Computed values

crystal; space group; case; method; remark; result; measured
Sc3AlN4; #123; -; SevenNet-0 (machine-learned potential); -; formation energy -1.71 eV atom⁻¹; -
wurtzite AlN; P63mc; +3% uniaxial strain along [11-20]; MEAM (force field); -; cell volume per atom 10.5 Å^3/atom; unstrained AlN (P63mc): volume 10.43 Å³/atom (diffraction)
Cu2In2S3Se; #5; -; DFT (PBEsol); -; formation energy -0.49 eV atom⁻¹; -
gray selenium (Se); -; -0.8% uniaxial strain parallel to [11-20]; PBE+D4; -; cell volume per atom 24.2 Å^3/atom; unstrained Se (P3121): volume 26.10 Å³/atom (diffraction)
PtInAl; #216; -; DFT (r2SCAN); -; lowest zone-center optical phonon frequency (negative if imaginary) 163.6 cm⁻¹; -
TaVN2; #187; (10-10) plane strained biaxially by +2.4%, remaining dimensions unchanged; DFT (PBE); -; average of the two in-plane principal stresses (tension taken as positive) 17.98 GPa; -
Ti2CO2; #119; +3% [100] uniaxial strain, lateral dimensions fixed; hybrid DFT (HSE06); -; calculated band gap Eg 1.86 eV; -
TiTaGe2Si2; #22; -; DFT (PBEsol); -; formation energy -0.50 eV atom⁻¹; -
B1 SrTe; -; +2.4% uniaxial strain parallel to [001]; rSCAN; -; "E(ε) − E(0) 4.617 meV/atom; σ_uniaxial (tensile > 0) 1.637 GPa"; -
HfZr3Se8; R-3m; -; PET-OMat-S (machine-learned potential); -; cell volume per atom 22.4 Å^3/atom; -
AuScH4; #65; -; PBE+D3(BJ); -; formation energy -0.07 eV atom⁻¹; -
CrTlIn2; P42/mnm; -; DFT (PBE); -; "lattice constant a 6.934 angstrom; lattice parameter c 7.879 angstrom"; -
SnSi4C5; #160; +1.5% (10-10) biaxial strain; PBE+D3(BJ); -; hole effective mass (harmonic mean over directions) 0.575 m_0; -
PbCaVO4; #107; -; DFT (PBEsol); -; "theoretical density 6.853 g/cm3; average nearest-neighbor distance 2.057 angstrom; lattice constant a 3.745 angstrom; lattice parameter c 12.52 angstrom; ⟨dNN⟩ (Pb site, 9-fold coordination) 2.663 angstrom"; -
YSc2In2N5; #160; -3% (0001) biaxial strain; DFT (PBE); -; lattice strain perpendicular to the (0001) planes 1.596 %; -
Ba2LaCu2TlO7; Pmm2; +0.5% uniaxial strain along [001]; DFT (r2SCAN); doubtful; density of states within about 0.4 eV of the Fermi energy 0.134 states/eV per atom; -
W2MoC2Si; #38; +2.25% [001]/[010] shear strain; DFT (LDA); -; "density of states within about 0.2 eV of the Fermi energy 0.417 states/eV per atom; E(ε) − E(0) 0.755 meV/atom; stress in shear 0.914 GPa"; -
ZrTi2N3; #15; -; PET-OMat-S (machine-learned potential); -; "shear sound speed (polycrystalline) 4.670 km/s; θD from the mean sound velocity 706.0 K"; -
rutile SnO2; #136; +1.5% uniaxial strain parallel to [001]; CHGNet 0.3.0+D3(BJ) (machine-learned potential); without LO-TO splitting; highest phonon wavenumber at q = 0 (without LO–TO splitting) 652 cm⁻¹; unstrained SnO2 (rutile, P42/mnm): highest zone-centre phonon 776 cm⁻¹ (B2g Raman)
Ni8GeSi7; Pm; -; DFT (PBEsol); -; cell volume per atom 12.0 Å^3/atom; -
C7Si; #156; -; GFN1-xTB (tight binding); -; "elastic modulus C44 258.6 GPa; Voigt-Reuss-Hill Poisson ratio ν_VRH 0.185; Vickers hardness (empirical model) 47.97 GPa; polycrystalline longitudinal sound velocity 15.50 km/s; shear sound speed (polycrystalline) 9.640 km/s; θD from the mean sound velocity 1669 K"; -
KMgP; P4/nmm; -; LAK; -; calculated band gap Eg 2.64 eV; -
Li6SbBi; #166; +0.5% (0001) biaxial strain; DFT (PBEsol); without LO-TO splitting; highest phonon wavenumber at q = 0 (without LO–TO splitting) 410 cm⁻¹; -
LaSc2S4Cl; P4/mmm; -; PET-MAD-S 1.6 (machine-learned potential); -; K0 56 GPa; -
W2Mo2SSe7; #156; -; GFN1-xTB (tight binding); -; hole effective mass (harmonic mean over directions) 0.899 m_0; -
TiNbMo2; #44; +1.6% uniaxial strain parallel to [100]; DFT (PBEsol); -; "density of states within about 0.2 eV of the Fermi energy 0.855 states/eV per atom; Fermi-surface average of vF 4.266 10⁵ m/s; E(ε) − E(0) 2.681 meV/atom; σ_uniaxial (tensile > 0) 3.614 GPa"; -
Sc7GaN8; C2/m; -; PET-OMat-S (machine-learned potential); -; formation energy -1.71 eV atom⁻¹; -
In5GaP6; #115; -; PET-OMat-S+D3(BJ) (machine-learned potential); -; K0 67 GPa; -
H2ZrTeO6; R-3; at 16 GPa; DFT (r2SCAN); -; calculated band gap Eg 3.75 eV; -
Be3ZnO4; #6; -; DFT (PBE); doubtful: it includes the strain energy of another functional's geometry; formation energy -2.27 eV atom⁻¹; -
LiZnSn2; #164; -; MACE-MPA-0 (machine-learned potential); without LO-TO splitting; highest phonon wavenumber at q = 0 (without LO–TO splitting) 370 cm⁻¹; -
BiTe; #194; initially NiAs-type; DFT (LDA); -; density of states within about 0.2 eV of the Fermi energy 0.603 states/eV per atom; -